LDA gives 1T-PtTe2 a volume of 23.8 Å³ per atom. In experiments on it, the volume is 24.43 Å³/atom (diffraction).
MACE-MPA-0 (machine-learned potential) gives Hf3W2Si3 (P63/mcm) a lowest q = 0 optical phonon frequency ν_opt (minus sign if imaginary) of 53.15 cm^-1.
PBE+D3(BJ) gives trigonal Pt3SSe5 (P3m1) a volume of 19.3 Å³ per atom.
GGA-PBEsol gives orthorhombic Ni5AuSn2 (Amm2) a D_calc of 11.26 g cm⁻³, a mean nearest-neighbour distance of 2.569 Å, an a of 4.303 Å, a b lattice parameter of 5.481 Å, a c-axis length of 9.102 Å and a mean bond length between the Ni site and its 12 nearest neighbours of 2.663 Å.
r2SCAN+rVV10 predicts that CaZnGeSb2 (P-6m2) has a volume of 28.5 Å³ per atom.
GGA-PBE predicts that Cs2CrCl4 (I4/mmm) (+1% biaxial strain in the (001) plane) has a volume of 33.3 Å³ per atom.
GGA-PBEsol gives rhombohedral AgCoAsCl (R3m) a D_calc of 6.797 g cm⁻³, a mean nearest-neighbour distance of 2.365 Å, an a of 3.232 Å, a c-axis length of 22.46 Å and a mean bond length between the Co site and its 6 nearest neighbours of 2.364 Å.
GGA-PBE gives orthorhombic Mg3ZnO4 (Cmmm) (under uniaxial strain of -2.4% in the [010] direction) an E_strained − E_unstrained of 3.647 meV/atom and a uniaxial stress σ (positive in tension) of -5.043 GPa.